Calculated properties

formula	symmetry	system	lab value	theory	remark	result
K2HgSnS4	I-42m	-	-	r2SCAN+rVV10	-	K<sub>0</sub> 29 GPa
tetragonal Sr<sub>11</sub>P<sub>6</sub>O<sub>2</sub>	P-4m2	-	-	r²SCAN	-	calculated E<sub>g</sub> 1.26 eV
hexagonal rubidium scandium oxide RbSc<sub>15</sub>O<sub>4</sub>	P-6m2	-	-	GGA-PBEsol	-	density 3.58 g/cm3; energy above the convex hull of competing phases 91 meV/atom
cubic perovskite barium zirconate	-	(2 1 0) surface	-	r²SCAN	-	γ<sub>surf</sub> 1.44 J/m^2
rhombohedral thallium indium oxide TlInO<sub>2</sub>	R-3m	(0001) surface	-	r²SCAN	-	valence band maximum below the vacuum level 5.09 eV
monoclinic ordered Ga<sub>0.5</sub>Al<sub>1.5</sub>O<sub>3</sub>	Cm	-	Ga0.5Al1.5O3 (alloy, R-3c): band gap = 7.88 eV (film, XPS energy-loss onset)	HSE	-	calculated E<sub>g</sub> 5.73 eV
trigonal zinc beryllium nitride ZnBe<sub>2</sub>N<sub>2</sub>	P-3m1	(01-13) surface	-	r²SCAN	-	γ<sub>surf</sub> 1.17 J/m^2
trigonal MnFe<sub>3</sub>BTe<sub>2</sub>Cl<sub>2</sub>	P3m1	-	-	r²SCAN	-	V/N 20.5 Å^3/atom
monoclinic nickel orthovanadate	P2<sub>1</sub>/c	-	Ni3V2O8 (Cmce): ordered moment = 2.4 μB (single crystal, for Ni, 0.1 K, single-crystal neutron diffraction)	HSE	-	largest local moment 1.70 μ_B; magnetization 0.00 T; energy of the lowest non-ferromagnetic order relative to the ferromagnetic state -12 meV per magnetic atom
rhombohedral cadmium tin arsenide	R3m	-	CdSnAs2 (I-42d): Young's modulus = 75 GPa	r2SCAN+rVV10	-	rigidity modulus 19 GPa; tensile modulus 51 GPa
c-indium oxide	-	(1 1 1) surface, slab: large	-	the study of adsorption in HSE06+D4 (starting from r2SCAN's structures)	-	ΔE<sub>ads</sub>(NH<sub>3</sub>) at the HSE06-D4 level -1.02 eV
orthorhombic MgAs<sub>2</sub>O<sub>6</sub>	Pbcn	-	-	HSE	-	net magnetic moment μ 0.00 μ_B/atom
tetragonal Mg<sub>4</sub>CrZn<sub>5</sub>Sn<sub>6</sub>As<sub>16</sub>	P-4	-	-	r2SCAN+rVV10	-	K<sub>0</sub> 59 GPa
monoclinic ZnH(OH)	P2<sub>1</sub>	-	-	DD-r2SCANH with spin-orbit coupling	-	calculated E<sub>g</sub> 6.68 eV
Sr2As7I	P213	interstitial H	-	the study of a defect (r2SCAN, against HSE06's band edges)	-	defect formation energy for a midgap Fermi level, minimized over the allowed atomic chemical potentials 1.57 eV; H⁺ interstitial formation energy at the valence band edge 0.48 eV
cubic Sr<sub>3</sub>Lu<sub>2</sub>Si<sub>3</sub>O<sub>12</sub>	Ia-3d	-	-	HSE	-	calculated E<sub>g</sub> 5.22 eV
trigonal Ga<sub>2</sub>GeTe<sub>2</sub>	P3m1	(11-20) surface	-	r2SCAN+rVV10	-	γ<sub>surf</sub> 0.78 J/m^2
brianite (Na<sub>2</sub>CaMg(PO<sub>4</sub>)<sub>2</sub>)	-	-	-	r²SCAN	-	energy above the convex hull of competing phases -5 meV/atom
trigonal (H<sub>3</sub>O)CdCl<sub>2</sub>F	P-3m1	-	-	HSE	-	calculated E<sub>g</sub> 5.04 eV
h-yttrium indium oxide	-	-	-	r²SCAN	-	K<sub>0</sub> 158 GPa
orthorhombic MgGeN2	Pna21	(210) surface	-	r²SCAN	may be polar	γ<sub>surf</sub> 2.05 J/m^2
orthorhombic titanium tin oxide TiSn<sub>7</sub>O<sub>16</sub>	Fmmm	-	-	HSE	-	heat of formation -1.86 eV atom⁻¹
orthorhombic La<sub>2</sub>SiO<sub>4</sub>Te	Pbcm	-	-	DD-RSH-CAM with spin-orbit coupling	-	calculated E<sub>g</sub> 3.45 eV
tetragonal KSr<sub>2</sub>Nb<sub>3</sub>Ru<sub>8</sub>Sn<sub>5</sub>	P4/mmm	-	-	r2SCAN+rVV10	-	net magnetic moment μ 0.00 μ_B/atom